{"compound": "Ru3Cu", "space_group": "#187", "method": "MACE-MPA-0 (machine-learned potential)", "single-crystal elastic constant C44 [GPa]": 96.91, "isotropic Poisson ratio (VRH)": 0.292, "longitudinal sound speed in the polycrystalline material [km s⁻¹]": 6.111, "aggregate shear-wave velocity VS [km s⁻¹]": 3.312, "elastic Debye temperature θD [K]": 461.6}
{"compound": "CsYTe2", "space_group": "#166", "method": "DFT (PBEsol)", "remark": "without LO-TO splitting", "top zone-centre optical mode [cm-1]": 178}
{"compound": "NiPt3Al4", "space_group": "Im-3m", "method": "DFT (LDA)", "DOS near EF (about ±0.4 eV) [states/eV per atom]": 0.362, "NiAl–PtAl mixing energy (Pm-3m endmembers as reference) [meV/atom]": 16.07}
{"compound": "Al2BP3", "space_group": "#119", "method": "DFT (PBEsol)", "remark": "without LO-TO splitting", "top zone-centre optical mode [cm-1]": 640}
{"compound": "white tin (Sn)", "method": "DFT (r2SCAN)", "volume per atom [Å³ per atom]": 27.6, "experiment": "volume = 27.06 Å³/atom (298 K, diffraction)"}
{"compound": "TiV2B6", "space_group": "#166", "method": "DFT (PBEsol)", "DOS near EF (about ±0.4 eV) [states/eV per atom]": 0.343, "arithmetic mean of the Voigt and Reuss shear moduli [GPa]": 262.4, "VRH Young's modulus [GPa]": 603.2, "maximum zone-centre vibrational frequency of the computational cell [cm-1]": 944.4, "TiB2–VB2 mixing energy (P6/mmm endmembers as reference) [meV/atom]": 4.352, "isotropic Poisson ratio (VRH)": 0.149}
{"compound": "Zr3CN", "space_group": "#160", "method": "DFT (PBE)", "DOS near EF (about ±0.2 eV) [states/eV per atom]": 0.695}
{"compound": "RbLiO", "space_group": "#129", "method": "DFT (PBEsol)", "single-crystal elastic constant C44 [GPa]": 5.82, "isotropic Poisson ratio (VRH)": 0.127}
{"compound": "rhombohedral LaAlO3", "system": "-0.5% (0001) biaxial strain", "method": "PBE+D3(BJ)", "total energy per atom referenced to zero strain [meV/atom]": 0.711, "average in-plane stress (σxx + σyy)/2 (tensile > 0) [GPa]": -2.133}
{"compound": "TiSb2", "space_group": "#140", "system": "+0.5% (001) biaxial strain", "method": "PET-OMat-S (machine-learned potential)", "volume per atom [Å³ per atom]": 22.1, "experiment": "unstrained TiSb2 (I4/mcm): volume = 21.51 Å³/atom (293 K, diffraction)"}
{"compound": "ilmenite CdTiO3", "method": "PET-OMAD-S (machine-learned potential)", "single-crystal elastic constant C44 [GPa]": 36.18, "isotropic Poisson ratio (VRH)": 0.362, "longitudinal sound speed in the polycrystalline material [km s⁻¹]": 6.223, "aggregate shear-wave velocity VS [km s⁻¹]": 2.890, "elastic Debye temperature θD [K]": 426.5, "experiment": "longitudinal speed of sound = 6.49 km/s (ilmenite structure, polycrystal), transverse speed of sound = 3.23 km/s (ilmenite structure, polycrystal)"}
{"compound": "KBrO3", "space_group": "#160", "method": "PET-OMat-S (machine-learned potential)", "volume per atom [Å³ per atom]": 18.9, "experiment": "volume = 16.95 Å³/atom (diffraction)"}
{"compound": "GaAs", "system": "at a pressure of 1 GPa", "method": "DFT (PBEsol)", "volume per atom [Å³ per atom]": 22.4, "experiment": "GaAs (F-43m) at ambient pressure: volume = 22.59 Å³/atom (diffraction)"}
{"compound": "AgCd", "space_group": "Pm-3m", "system": "at 1.5 GPa", "method": "DFT (PBE)", "volume per atom [Å³ per atom]": 19.0, "experiment": "AgCd (Pm-3m) at ambient pressure: volume = 18.46 Å³/atom (diffraction)"}
{"compound": "CuZn2O3", "space_group": "#139", "method": "DFT (PBEsol)", "calculated E_gap [eV]": 0.00}
{"compound": "SrF2", "space_group": "#225", "system": "in the HgF2 lattice", "method": "DFT (PBEsol)", "avg. NN distance rNN [angstrom]": 2.403, "mean distance between the strontium site and the 8 closest atoms [angstrom]": 2.403}